First-principles data

formula & space group & observed & theory & remark & result \\
\hline
lanthanum in copper at 900 K & - & - & r²SCAN & - & free energy of segregation to grain boundaries -1.85 eV; segregation energy at the deepest site -2.42 eV; volume added per dissolved atom 22.4 Å³ \\
R$\bar{3}$ CaSnF$_{6}$(01$\bar{1}$2)/4H SiC(10$\bar{1}$0) junction & - & - & r2SCAN+rVV10 with HSE06 band edges & - & valence offset (film less substrate) -4.65 eV; conduction offset (film less substrate) 0.180 eV \\
Tl2Hg4Zn3Sn3O16 & P2 & - & r²SCAN & - & volume 14 Å³/atom \\
Fm$\bar{3}$m BaF$_{2}$(110)/R$\bar{3}$m CuInO$_{2}$(01$\bar{1}$2) junction & - & - & r2SCAN+rVV10 with HSE06 band edges & - & valence offset (film less substrate) -3.69 eV; conduction offset (film less substrate) 3.46 eV \\
monoclinic thallium gallium oxide (Tl$_{3}$Ga$_{5}$O$_{12}$) & No. 7 & - & r2SCAN+rVV10 & - & volume 12 Å³/atom \\
PbTiO$_{3}$–K$_{0.5}$Na$_{0.5}$SbO$_{3}$ heterointerface, coherently strained to (001)-oriented LSAT & - & - & a dielectric-dependent hybrid + SOC & this method failed a lab check: barrier for electrons & electron barrier from the first layer into the second -1.46 eV \\
P6$_{3}$mc GaN(10$\bar{1}$0) on a Pmn2$_{1}$ Cu$_{2}$HgSiS$_{4}$(110) substrate & - & - & r2SCAN+rVV10 & - & work of separation 0.849 J/m²; shortest distance across 1.97 Å; interface dipole -0.315 eV \\
P$\bar{3}$m1 Ni$_{2}$In$_{3}$(10$\bar{1}$0) on a P6$_{3}$mc GaN(10$\bar{1}$0) substrate & - & - & r2SCAN+rVV10 & - & shortest distance across 2.18 Å; interface dipole -0.499 eV \\
Fm$\bar{3}$m Au(111) on a P6/mmm LaGa$_{2}$(0001) substrate & - & - & r2SCAN+rVV10 & - & work of separation 2.78 J/m²; shortest distance across 2.93 Å; contact potential 1.80 eV \\
GaAsSb (Sb fraction 0.3125)–InGaAs (In fraction 0.375) heterointerface, coherently strained to (001)-oriented In$_{0.25}$Al$_{0.75}$As & - & - & HSE06 + SOC & - & electron barrier from the first layer into the second -0.352 eV; hole barrier from the first layer into the second 0.281 eV; theoretical first layer's gap 0.834 eV; theoretical second layer's gap 0.764 eV \\
hexagonal ordered W$_{0.5}$Mo$_{0.5}$C & No. 187 & W0.5Mo0.5C (alloy, P-6m2): bulk modulus = 399.9 GPa (in situ high-pressure XRD) & r²SCAN & - & bulk modulus 384 GPa \\
R$\bar{3}$m Ge$_{4}$As$_{2}$Te$_{7}$(0001)/I4/mmm Sr$_{4}$As$_{2}$O(001) junction & - & - & r2SCAN+rVV10 with HSE06 band edges & - & valence offset (film less substrate) 0.318 eV; conduction offset (film less substrate) -1.27 eV \\